DFT results

antifluorite Mg2Pb by DFT-PBE => a 6.922 Å; vs experiment: a = 6.85 Å (antifluorite)
antifluorite Mg2Ge (space group Fm-3m) by BEEF-vdW => a 6.438 Å; vs experiment: a = 6.39 Å
Cl2 Hg1 (space group Pnma) by DFT-r2SCAN => a 12.879 Å, lattice parameter b 6.023 Å, length of lattice vector c 4.357 Å; vs experiment: a = 12.735, b = 5.963, c = 4.325 Å (diffraction, on the paper's own axes)
P2Se5 (space group P21/c) by DFT-r2SCAN => a 7.063 Å, lattice parameter b 21.169 Å, length of lattice vector c 5.968 Å, β 114.17 deg